orthorhombic cobalt nickel boride CoNi₃B₂ (space group Fmm2) by LDA (remark: doubtful: it includes the strain energy of another functional's geometry) => E_f -0.36 eV atom⁻¹
monoclinic magnesium cadmium oxide Mg₅CdO₆ (space group C2/m), neutral Mg monovacancy (site 2 of 3), 36-site supercell, all Δμ = 0 relative to the elemental phases by RPBE (remark: doubtful: it includes the strain energy of another functional's geometry) => defect formation enthalpy ΔH_f 7.54 eV
InAlPAs (space group R3m), (11-20) surface, 10.3 Å film by HSE06 => theoretical VBM–CBM gap 1.52 eV
cubic Ga₄SbP₃ (space group P4̄3m) by PBE => E_f -0.30 eV atom⁻¹
rhombohedral NbSiC₂ (112̄0) surface (space group R3m), d_slab = 4.8 Å by PBE => mean NN distance 1.895 Å, geometric slab thickness excluding atomic radii 3.343 Å, minimum nearest-neighbour distance 1.825 Å
tetragonal ZnO (zinc monoxide) (space group P4₂/mnm), (100) face, d_slab = 5.5 Å by WC (remark: doubtful: it includes the strain energy of another functional's geometry) => γ_surf 0.85 J/m2
cubic KF (potassium fluoride) (space group Fm3̄m) by PET-MAD-S 1.6+D3(BJ) (machine-learned potential) => atomic volume 18.5 Å^3/atom [expt.: volume 19.11 Å³/atom (diffraction)]
orthorhombic InGaAsSb (010) surface (space group Pmm2), d_slab = 15.4 Å by PBE => electron affinity 4.33 eV